Simulation summary

In experiments on YP (Fm-3m), the volume is 22.69 Å³/atom (diffraction). r²SCAN predicts that NaCl-type YP has an atomic volume of 22.9 A^3/atom.
GGA-PBE predicts that a 2D sheet of BiSnSbSe₄ has an average distance from each atom to its closest neighbor of 2.914 Å, a vertical distance between the top and bottom atoms of 10.51 Å, an a-axis lattice constant of 4.165 Å and a Se-site bond distance averaged over the first neighbor shell of 2.978 Å.
optB88-vdW gives TaGe (#194) (remark: doubtful) a DOS at EF of 0.900 states/eV per atom and an avg. Fermi velocity vF of 3.652 10⁵ m/s.
PET-MAD-S 1.6+D3(BJ) (machine-learned potential) predicts that W4S3Se5 (P3m1) (+2% biaxial strain in the (0001) plane) has a strain energy of 12.38 meV atom⁻¹ and a mean biaxial stress (tension positive) of 4.934 GPa.